Simulation summary

In the lab, HfSe2 (P-3m1) shows a band gap of 1.31 eV (20 K, transmittance and thermoreflectance). When 1T-HfSe2 (P-3m1) is calculated with PBE0, the calculated bandgap is 1.57 eV.

When the titanium tungsten oxide TiWO5 (I4mm) is calculated with GLLB-SC, the calculated bandgap is 2.35 eV.

We ran PBE+D3(BJ) on the copper mercury oxide CuHgO2 (P3m1) and found that its calculated bandgap is 0.00 eV.

When a 2D slab of In2SSe (biaxial strain ε∥ = +2.4%) is calculated with HSE06@PBE, the calculated bandgap is 1.90 eV.

When the indium hydride InH3 (R-3c) (constrained to the IrH3 lattice) is calculated with GGA-PBE, the calculated bandgap is 0.62 eV.

When the silver rhodium mercury silicide Ag4Rh2HgSi (R3m) is calculated with GGA-PBE, the calculated bandgap is 0.00 eV.

Experimentally, MgO (magnesia, Fm-3m) at ambient pressure has a band gap of 7.8 eV. When h-BN-type MgO (at 8 gigapascals) is calculated with GW (G0W0 from PBE), the calculated bandgap is 6.14 eV.

We ran LAK on the mercury antimonide Hg4Sb (R-3m) and found that its calculated bandgap is 0.00 eV.

We ran PBE+U on the manganese hafnium titanium oxide Mn2HfTiO6 (R3) and found that its calculated bandgap is 2.77 eV.

When CN3Nb2Ta2 (P-6m2) ((0001) biaxial strain, ε = -0.8%) is calculated with SCAN, the calculated bandgap is 0.00 eV.

When the indium gallium aluminum phosphide InGaAlP3 (Cm) (at 4 gigapascals) is calculated with RPBE+D3, the calculated bandgap is 1.61 eV.

As measured, GeTe (amorphous) has an optical gap of 0.5 eV (300 K, photon energy where absorption coefficient is 100 cm-1, optical absorption). When cubic GeTe (Fm-3m) is calculated with r²SCAN, the calculated bandgap is 0.18 eV.

We ran DFT-LDA on CdCs2O6Se2 (R-3m) (constrained to the Rb2CdSe2O6 lattice) and found that its calculated bandgap is 4.02 eV.

We ran HSE on Mo3ReS5Se3 (P3m1) (+1.6% biaxial strain in the (0001) plane) and found that its calculated bandgap is 0.00 eV.

We ran HSE06@PBE on the tantalum niobium oxide TaNbO5 (Pmn21) (+1% strain applied along the [010] axis) and found that its calculated bandgap is 4.04 eV.

We ran HSEsol on As4Ge3 (I-43d) (remark: doubtful: the step to a band edge, which was taken from another method's bands, may not hold here) and found that its calculated bandgap is 0.00 eV.

We ran DFT-LDA on the copper scandium tin oxide CuScSn2O6 (R3) (constrained to the CuAlSn2O6 lattice) and found that its calculated bandgap is 0.17 eV.

We ran WC on Sn3Si5 (P-43m) and found that its calculated bandgap is 0.41 eV.

We ran HSE on Br6GePb (P312) and found that its calculated bandgap is 1.94 eV.

We ran GGA-PBE on the yttrium bismuth indium oxide YBiIn2O6 (P-3m1) ((0001) biaxial strain, ε = +1.5%) and found that its calculated bandgap is 1.37 eV.

When NiCu intermetallic (Cmmm) is calculated with revPBE, the calculated bandgap is 0.00 eV.

In experiments on HfTiO4 (orthorhombic, Pbcn), the optical gap is 3.42 eV (film, annealed, indirect allowed transition, XPS Hf:Ti 0.38:0.62, optical absorption). When the hafnium titanium oxide HfTiO4 (R-3m) is calculated with GGA-PBE, the calculated bandgap is 1.49 eV.

In the lab, Ga0.75Al0.25As (alloy, F-43m) shows a band gap of 1.81 eV (film, 300 K, direct, reflectivity). We ran PBE+D3+SOC on the gallium aluminum arsenide Ga3AlAs4 (P3m1) (-1.5% strain applied along the [0001] axis) and found that its calculated bandgap is 0.64 eV.

When the gallium aluminum arsenide Ga3Al4As7 (R3m) (14% unlike-species pairs, R3m ordering) is calculated with WC, the calculated bandgap is 0.65 eV.